Calculated properties

rhombohedral BiI3 in R-3, on the r2SCAN+rVV10 structure by CAM-B3LYP → calculated least direct gap 5.50 eV [experiment: smallest direct gap = 1.96 eV (single crystal, spectroscopic ellipsometry)]
Os2Si3 in Pbcn by AM05 → calculated least direct gap 0.83 eV [experiment: band gap = 2.3 eV (orthorhombic)]
chalcopyrite AlCuTe2 by MS2 → calculated least direct gap 1.59 eV [experiment: band gap = 2.06 eV]
Tl3PS4 in Pnma by HSEsol → calculated least direct gap 2.64 eV [experiment: band gap = 2.0 eV (from S K emission and absorption edges, error 0.2 eV, X-ray emission and absorption)]
AlCaSiN3 in Cc by HSE06+D3 → calculated least direct gap 4.79 eV [experiment: AlCaSiN3 (orthorhombic, Cmc21): band gap = 4.91 eV]
Zn2MoO7Se in P21 by PBE → calculated least direct gap 3.78 eV
alpha-Li2O, on the r2SCAN structure by G0W0 from r2SCAN → calculated least direct gap 8.72 eV
rhombohedral AlLaO3 in R-3c by PBE → calculated least direct gap 4.07 eV [experiment: band gap = 5.6 eV (single crystal, optical measurement)]
SnGa4Se7 in Pc, on the r2SCAN+rVV10 structure by G0W0 from r2SCAN, plus r2SCAN's shift by spin-orbit coupling → calculated least direct gap 3.01 eV [experiment: band gap = 2.55 eV (monoclinic, single crystal)]
Ta3N5 in Cmcm, on the r2SCAN structure by DD-r2SCANH with spin-orbit coupling → calculated least direct gap 2.48 eV
corundum-type Mg4Ta2O9 in P-3c1, on the r2SCAN structure by G0W0 from r2SCAN, plus r2SCAN's shift by spin-orbit coupling → calculated least direct gap 6.88 eV
orthorhombic BaBr2 in Pnma, on the r2SCAN+rVV10 structure by r2SCAN0 → calculated least direct gap 6.35 eV
Bi12GeO20 in I23, on the r2SCAN structure by G0W0 from HSE06 → calculated least direct gap 4.50 eV
layered perovskite RuSr2O4 by B3LYP → calculated least direct gap 1.85 eV
Tl2TeI6 in P21/c by revPBE+D3 (remark: D3 may have made this false) → calculated least direct gap 1.63 eV [experiment: optical gap = 1.47 eV (optical)]
Ag2GeS3 in Cmc21 by r2SCANh → calculated least direct gap 1.83 eV [experiment: smallest direct gap = 2.13 eV (powder, UV-vis diffuse reflectance)]
Fe2MgO4 in Imma, on the r2SCAN+U structure by G0W0 from r2SCAN+U → calculated least direct gap 3.58 eV
NaCl-type KBr by HSEsol → calculated least direct gap 5.52 eV [experiment: band gap = 7.4 eV]
K3B6O10Cl in R3m by vdW-DF-cx → calculated least direct gap 5.51 eV
corundum-type V2O3 in R-3c by SCAN → calculated least direct gap 0.51 eV [experiment: V2O3 (C2/c): band gap = 0.6 eV (at an unstated temperature)]
TlSe-type InTlSe2 by B3LYP → calculated least direct gap 1.89 eV [experiment: smallest direct gap = 1.36 eV (TlSe type, single crystal, forbidden direct transition fit, optical absorption)]
elpasolite BiNaCs2Cl6 by revPBE → calculated least direct gap 3.89 eV
tetragonal Pb3O4, on the r2SCAN structure by PBE0 → calculated least direct gap 2.84 eV
La2O2Te in I4/mmm, on the r2SCAN structure by evGW0 → calculated least direct gap 4.26 eV
zinc-blende InP in F-43m, on the r2SCAN+rVV10 structure by G0W0 from r2SCAN → calculated least direct gap 1.50 eV [experiment: band gap = 1.29 eV (zinc-blende)]
2-MnP4 by OFR2 → calculated least direct gap 0.66 eV [experiment: MnP4 (monoclinic 8-layer (8L), C2/c): band gap = 0.28 eV (single crystal, thermal gap, twice the resistivity activation energy, resistivity vs temperature)]
SiP2O7 in Pa-3 by r2SCAN0 → calculated least direct gap 9.35 eV
VMg2BiO6 in Pnma by revPBE+D3 → calculated least direct gap 3.32 eV
rhombohedral perovskite CsGeBr3 by BLYP (remark: it relaxed far from the starting structure) → calculated least direct gap 2.39 eV
smithsonite (ZnCO3) in R-3c by r2SCANh → calculated least direct gap 6.46 eV
KH3Se2O6 in Pbcn by r2SCAN0 → calculated least direct gap 7.46 eV [experiment: optical gap = 4.9 eV (single crystal, 298 K, approximate value, optical absorption edge)]
GdFe3(BO3)4 in R32, on the r2SCAN+U structure by PBEsol-1/2 → calculated least direct gap 2.16 eV